First-principles data

| formula | symmetry | system | functional | result | measured |
|---|---|---|---|---|---|
| LiRhPtBi | F-43m | - | PBE | DOS near EF (about ±0.2 eV) 0.897 states/eV per atom; mean Fermi velocity ⟨vF⟩ 2.687 10⁵ m/s | - |
| SiC | P6_3mc | - | PET-OMat-S (machine-learned potential) | volume 10 A^3/atom | SiC (R3m): volume = 10.33 Å³/atom (diffraction) |
| TiMoAl4 | P2/c | - | MACE-MPA-0 (machine-learned potential) | volume 15 A^3/atom | - |
| Ir2PtPdSi4 | Pm | - | SevenNet-l3i5 (machine-learned potential) | formation enthalpy -0.7 eV per atom | - |
| Na4AsBr | I4/mmm | (001) biaxial strain, ε = -3% | vdW-DF-C09 | lowest q = 0 optical phonon frequency ν_opt (minus sign if imaginary) 35.59 cm⁻¹ | - |
| 2H-AlP | - | - | PBE | volume 21 A^3/atom | - |
| AuSn2Sb2 | Aea2 | -1% biaxial strain in the (001) plane | PBEsol | length of lattice vector a 6.501 Å; unit-cell parameter b 11.95 Å; lattice parameter c 6.487 Å; crystal density 8.938 g/cc; average nearest-neighbor distance ⟨dNN⟩ 2.893 Å; shortest Au–neighbor distance in the first coordination shell 2.891 Å | - |
| rock-salt NbC | - | - | PBEsol | volume 11 A^3/atom | volume = 11.16 Å³/atom (diffraction) |
| tetragonal BiOBr | P4/nmm | +0.8% biaxial strain in the (001) plane | LDA | electron band mass 0.41 m0 | - |
| In2GeHfO7 | Cm | - | HSEsol | calculated minimum vertical band gap 3.900 eV | - |
| PbSnO2 | - | ultrathin sheet | PBE | calculated minimum vertical band gap 2.529 eV | - |
| CoPt2NiGe4 | Pm | - | r2SCAN | formation enthalpy -0.4 eV per atom | - |